Simulation summary

crystal; symmetry; measured; method; remark; result
Pb2RbBr5; I4/mcm, tetragonal; volume 32.05 Å³/atom (diffraction); AM05; -; volume per atom 33.9 Å³ per atom
antifluorite Li2Se; Fm-3m, cubic; a = 6.01 Å (cF12); PBE; -; a 6.007 angstrom
hexagonal Ce2O3; -; -; r²SCAN; in its own antiferromagnetic order; magnetization M 0.00 Bohr magnetons per atom
corundum-type Rh2O3; -; -; vdW-DF2; -; volume per atom 11.7 Å³ per atom